Simulation summary

Crystal  Space group  System  observed  Theory  Remark  Average volume per atom [Å³ per atom]
AuPd2CuSn2  P3m1  -0.5% uniaxial strain along [1-100]  -  HSE12  -  16.9
Co4Ag3  I4/mmm  -  -  PET-OMat-S (machine-learned potential)  -  13.9
Pt3SSe3Te2  Cm  (001) plane strained biaxially by -1%  -  PET-OMat-S (machine-learned potential)  doubtful: it relaxed to a cell whose proportions differ from the given one's by over 8%  23.2
Cu7Pd2  P-31m  -  -  GGA-PBEsol  -  12.1
InGaAl4As4P2  Cm  -  -  r²SCAN  -  22.9
Hf2ZrTiN4  C2/m  (100) plane strained biaxially by -1.5%  -  r²SCAN  -  11.0
Sc3AsS3  P2_1/m  -  -  PET-MAD-S 1.6 (machine-learned potential)  -  20.7
NiCo2S4  Fd-3m  -  -  r²SCAN  -  14.3
VTi2Si3C6  P3m1  +1% uniaxial strain along [11-20]  -  GGA-PBEsol  -  11.4
La4Ge2SSe  Cmmm  -  -  PET-OMAD-S (machine-learned potential)  -  28.0
Ta2Co6B  Fm-3m  ferromagnetic order  -  GGA-PBEsol  -  11.0
Ti2VSSe5  P3m1  -  -  rev-vdW-DF2  -  20.4
Sc2FeZn4Ge2  I4/mmm  no spin  -  GGA-PBEsol  -  16.3
Ti2ZrRuN4  P-6m2  at 9 GPa  -  HSE  doubtful: the cell isn't fully relaxed  10.0
magnesium monosulfide (MgS)  P6_3mc  -  MgS (Fm-3m): volume 17.61 Å³/atom (diffraction)  GGA-PBEsol  -  22.5
Hf4C3O  Cmmm  -  -  MACE-MPA-0 (machine-learned potential)  -  12.3
Hf3Te2  I4/mmm  +0.75% uniaxial strain along [100]  -  rVV10  -  25.5
Ti2W7  P-3m1  -  -  EAM (force field)  -  16.3
Ti3VB4  Cm  -0.75% strain applied along the [100] axis  -  GGA-PBEsol  -  9.9
IrCo4Al5  P4/mmm  -  -  BLYP  -  12.5
Hf2Zr3N5  I4/mmm  -  -  SevenNet-0 (machine-learned potential)  -  12.1
TiGe3  Cmcm  -  -  MACE-MPA-0 (machine-learned potential)  -  16.8
MoPd8  I4/mmm  (001) plane strained biaxially by -0.75%  -  GFN1-xTB (tight binding)  -  16.0
Co2FeNiS6  R3  +1.5% strain applied along the [0001] axis  -  SevenNet-l3i5 (machine-learned potential)  -  14.2
TaAl2O4  Imma  -  -  GGA-PBEsol  -  10.2
silicon(IV) oxide (SiO2)  C2/m  -  SiO2 (P3221): volume 12.56 Å³/atom (298 K, diffraction)  HSE  -  8.1
Ag7Al  I4/mmm  -  -  GGA-PBEsol  -  16.4
PbTaNO2  P4/mmm  -  -  r²SCAN  -  13.4
MnNiZn6  I4/mmm  -  -  r²SCAN  -  13.2
TaTiW2  Fm-3m  -  -  r²SCAN  -  16.4
Rb2CuAuCl2Br4  I4/mmm  at 0.5 GPa  -  GGA-PBEsol  -  28.3
MnAl2TiO6  R3  -  -  MACE-MPA-0 (machine-learned potential)  not the ground state  9.9